compound, symmetry, system, functional, remark, result, measured
Sc2SiGeSe6, R3, "-4.5% biaxial strain in the (0001) plane, other dimensions held", PBE0, -, theoretical smallest direct gap 2.667 eV, -
AuGaSTe, I212121, -, HSE06, -, theoretical smallest direct gap 0.544 eV; hole mass (harmonic mean over directions) 0.157 m_e, -
BeO, P63/m, -, GW (G₀W₀@HSE06), -, theoretical smallest direct gap 9.553 eV, "BeO (wurtzite, P63mc): band gap = 10.6 eV"
KMgCuS2, P2/c, -, HISS, -, theoretical smallest direct gap 4.300 eV, -
AgLiSn2Br6, R3, -, DD-RSH-CAM, -, theoretical smallest direct gap 4.454 eV, -
YPSe4, P-1, at 0.5 GPa, r2SCAN+D3(BJ), -, theoretical smallest direct gap 1.508 eV, -
B2NP, Pmc21, -, HSE06, -, theoretical smallest direct gap 1.885 eV; hole mass (harmonic mean over directions) 0.327 m_e, -
ZnIn2TiO6, R3, -4.5% uniaxial strain along [0001], SCAN+rVV10, -, theoretical smallest direct gap 3.016 eV, -
Cs2SnI3Br, I4mm, -, r2SCAN, -, theoretical smallest direct gap 1.141 eV, -
InScB2P4, I-42m, -, BEEF-vdW, doubtful: the gap is so narrow that the bands may be crossed or inverted, theoretical smallest direct gap 0.091 eV, -
In2Al4N3P3, P3m1, -, HSE06, -, theoretical smallest direct gap 0.318 eV, -
Mg3Hg2Te5, R3m, at 1 GPa, HSE06, -, theoretical smallest direct gap 1.259 eV, -
BaSrScNbO6, Cm, -, rVV10, -, theoretical smallest direct gap 2.943 eV, -
ordered Mg0.75Cd0.25O, Cmmm, -, vdW-DF3-opt1, -, theoretical smallest direct gap 2.624 eV, -
WZ InAs, -, -, HSE06, -, theoretical smallest direct gap 0.448 eV, "InAs (wurtzite, P63mc): band gap = 0.44 eV (nanostructure, 300 K, polarized photocurrent spectroscopy)"
RbCuO2, Cmcm, -, MS2, -, theoretical smallest direct gap 1.944 eV, -